Simulation summary

When carobbiite (potassium fluoride) is calculated with r2SCAN, the lattice constant a is 5.316 Å, the theoretical density is 2.568 g/cc, the average nearest-neighbour interatomic distance is 2.658 Å, the shortest F–X distance (X in the first shell) is 2.658 Å and the longest F–X distance (X = first-shell neighbor) is 2.658 Å. Measurements on it find a = 5.35 Å (rock-salt, 298 K) and a density of 2.5 g/cm³ (NaCl structure). When Mn2CsP2 (#139) (-0.8% biaxial strain parallel to (001)) is calculated with PW91, the near-Fermi-level density of states (DOS, window half-width ≈ 0.2 eV) is 0.704 states/eV per atom, the spin polarization near E_F is -65.95 %, the largest on-site spin moment is 1.781 Bohr magnetons, the strain energy per atom is 1.033 meV/atom and the direction-averaged in-plane stress σ_ip (positive for tension) is -0.922 GPa. In experiments on unstrained Mn2CsP2 (I4/mmm), the ordered moment is 2.94 μB (for Mn, 3.5 K, neutron powder diffraction). When 3R-tantalum disulfide is calculated with r²SCAN+rVV10, the V/N is 19.6 Å3/atom. In experiments on TaS2 (Fmm2), the volume is 35.06 Å³/atom (diffraction). When gallium antimonate (#152) (fixed GaAsO4 cell) is calculated with PBE, the calculated VBM–CBM gap is 2.05 eV. We ran LDA on fluorite-type SnO2 (Fm-3m) and found that its V/N is 10.7 Å3/atom. Experiment gives SnO2 (P42/mnm) a volume of 11.91 Å³/atom (diffraction). We ran PBE on SnAu2InAg (#156) (+1.2% biaxial strain parallel to (10-10)) (remark: doubtful) and found that its strain energy per atom is 0.727 meV/atom. We ran PBE on Ta3NbC4 (Cmmm) (+1.5% uniaxial strain along [001]) and found that its lattice constant a is 6.302 Å, its cell length b is 8.952 Å, its c-axis length is 3.212 Å, its theoretical density is 12.53 g/cc, its average nearest-neighbour interatomic distance is 2.236 Å and its shortest Nb–X distance (X in the first shell) is 2.248 Å. When NiCo3Ir2 (#12) is calculated with SevenNet-0 (machine-learned potential), the E_f is 0.04 eV per atom. We ran PBE on andalusite (Al2SiO5) (-1.5% biaxial strain parallel to (001)) and found that its hole conductivity effective mass (directional harmonic mean) is 3.230 mₑ, its strain energy per atom is 4.482 meV/atom and its direction-averaged in-plane stress σ_ip (positive for tension) is -4.117 GPa. When SnZrSe3Te (P21/m) is calculated with PBE, the near-Fermi-level density of states (DOS, window half-width ≈ 0.4 eV) is 0.287 states/eV per atom. We ran r²SCAN+rVV10 on NbSi2C3 (#156) and found that its near-Fermi-level density of states (DOS, window half-width ≈ 0.2 eV) is 0.347 states/eV per atom. When RuZrSr2O6 (#87) is calculated with PBE, the theoretical density is 5.809 g/cc, the average nearest-neighbour interatomic distance is 2.136 Å, the lattice constant a is 5.699 Å, the c-axis length is 8.161 Å and the mean distance d_avg of the 6 nearest atoms from the Ru site is 1.998 Å. We ran rev-vdW-DF2 on SnBr2 (Pnma) (-3.6% biaxial strain in the (001) plane) and found that its strain energy per atom is 6.398 meV/atom, its direction-averaged in-plane stress σ_ip (positive for tension) is -0.858 GPa and its hole conductivity effective mass (directional harmonic mean) is 0.889 mₑ. When Zn13Fe (#12) (-2% biaxial strain parallel to (001)) is calculated with MACE-MPA-0 (machine-learned potential), the strain energy per atom is 4.529 meV/atom and the direction-averaged in-plane stress σ_ip (positive for tension) is -2.564 GPa. We ran PBE on Hf5CuSn3 (P63/mcm) (+2% biaxial strain in the (0001) plane) (remark: doubtful: it includes the strain energy of another functional's geometry) and found that its strain energy per atom is -7.655 meV/atom. We ran PBE+U on Al4Pt13Gd6 (#229) and found that its largest on-site spin moment is 6.910 Bohr magnetons. We ran PBEsol on Ge2BiSbTe5 (#8) (+0.8% biaxial strain parallel to (001)) and found that its longest Te–X distance (X = first-shell neighbor) is 3.251 Å and its strain perpendicular to the (001) plane is -0.381 %. When cadmium oxide (#186) is calculated with PBE (remark: doubtful: it includes the strain energy of another functional's geometry), the E_f is -0.97 eV per atom. In experiments on CdO (cubic, Fm-3m), the formation enthalpy is -258.4 kJ/mol (298 K). When Ga2PAs (#115) is calculated with r²SCAN0, the calculated VBM–CBM gap is 2.67 eV. As measured, Ga2PAs (alloy, F-43m) has a band gap of 2.0 eV (300 K). We ran PET-MAD-S 1.6+D3(BJ) (machine-learned potential) on AgCuBr2 (P-4m2) (on the lattice of AgCuCl2) (remark: without LO-TO splitting) and found that its ω_max(Γ) is 218 1/cm. We ran PBE on Ti5ZrN6 (#12) (+1% uniaxial deformation along [100]) and found that its V/N is 10.1 Å3/atom. When hollandite-type Ir4KO8 (#87) (+2% uniaxial deformation along [001]) is calculated with vdW-DF2 (remark: doubtful: the average over energy may be far from the value at the Fermi level itself, and can even change the other way), the near-Fermi-level density of states (DOS, window half-width ≈ 0.4 eV) is 0.550 states/eV per atom. When Al2AsPO8 (#82) (+2.4% biaxial strain parallel to (001)) is calculated with PBEsol, the V/N is 16.7 Å3/atom. When a nanosheet of HSnPO3 is calculated with SCAN, the m_e* is 1.50 mₑ. We ran revPBE+D3(BJ) on NaCsO8I2 (#166) and found that its E_f is -0.37 eV per atom. When PtCdAs2 (#160) is calculated with r2SCAN, the near-Fermi-level density of states (DOS, window half-width ≈ 0.2 eV) is 0.498 states/eV per atom and the ⟨v_F⟩ is 6.226 10⁵ m/s. When tolbachite (copper(II) chloride) is calculated with LDA, the largest on-site spin moment is 0.001 Bohr magnetons. In experiments on it, the ordered moment is 0.5 μB (for Cu, at 2 K, by neutron diffraction, on a powder). We ran PW91 on InBSb2 (R3m) (at 3 GPa) and found that its near-Fermi-level density of states (DOS, window half-width ≈ 0.2 eV) is 0.201 states/eV per atom and its ⟨v_F⟩ is 4.442 10⁵ m/s. We ran PBE+D3(BJ) on Ga3InSe3S (#156) (shear strain of +3% between the [11-20] and [0001] directions) and found that its m_e* is 0.12 mₑ. When Ti2BiLiO6 (#25) (+2.4% uniaxial deformation along [100]) is calculated with PBE, the strain energy per atom is 2.327 meV/atom and the σ_uniaxial (tensile > 0) is 2.283 GPa. We ran PET-MAD-S 1.6+D3(BJ) (machine-learned potential) on AsAl2BN4 (#8) and found that its V/N is 9.4 Å3/atom. We ran PBE on orthorhombic platinum silicide (#62) ((100) plane strained biaxially by +3%, remaining dimensions unchanged) and found that its near-Fermi-level density of states (DOS, window half-width ≈ 0.2 eV) is 0.248 states/eV per atom.